Computed values

We ran PET-OMat-S (machine-learned potential) on TaNb₃O₈ [Cmmm, No. 65] and found that its atomic volume is 12.2 Å³ per atom.

We ran DFT (LDA) on Al3NP2 [P3m1] (+3% biaxial strain in the (0001) plane) and found that its atomic volume is 17.3 Å³ per atom.

We ran bond-order (force field) on ZnCdTe₂ [P-4m2, No. 115] and found that its atomic volume is 30.6 Å³ per atom.

When Hf₄NiSi [P4/mcc, No. 124] is calculated with DFT-PBE, the atomic volume is 18.4 Å³ per atom.

When zinc-blende SiGe is calculated with SevenNet-l3i5 (machine-learned potential), the atomic volume is 21.9 Å³ per atom.

When tetragonal CsAuCl3 perovskite [I4/mmm] is calculated with DFT (r2SCAN), the atomic volume is 30.4 Å³ per atom. In experiments on it, the volume is 30.49 Å³/atom (diffraction).

When MgCo6Si6 [P6/mmm] is calculated with DFT (r2SCAN), the atomic volume is 11.6 Å³ per atom.

When B12GeC2 [Cm] (+2.4% uniaxial strain along [001]) is calculated with DFT-PBEsol, the atomic volume is 8.1 Å³ per atom.

We ran MACE-MPA-0 (machine-learned potential) on LaFe2P2 [I4/mmm] and found that its atomic volume is 15.6 Å³ per atom.

When CoPdNi₂Si₈ [Cm, No. 8] (at a pressure of 3 GPa) is calculated with DFT (r2SCAN), the atomic volume is 13.2 Å³ per atom.

We ran DFT-PBE on TiW [Cmmm, No. 65] and found that its atomic volume is 16.2 Å³ per atom.

We ran DFT-PBEsol on NbAg₂ [I4/mmm, No. 139] (at a pressure of 9 GPa) and found that its atomic volume is 15.9 Å³ per atom.

When Ag3Al5 [P4/mmm] (+3% biaxial strain in the (001) plane) is calculated with DFT-PBEsol, the atomic volume is 17.0 Å³ per atom.

We ran MS2 on Ta₃Mo₅ [Pmmm, No. 47] and found that its atomic volume is 16.2 Å³ per atom.

We ran MACE-MPA-0+D3(BJ) (machine-learned potential) on BaSrZr₂O₆ [P4/mmm, No. 123] (-2.4% (110) biaxial strain) and found that its atomic volume is 14.4 Å³ per atom.

We ran PBE+D4 on Si₂P₂O [Cmc2₁, No. 36] (+2% (001) biaxial strain) and found that its atomic volume is 18.1 Å³ per atom.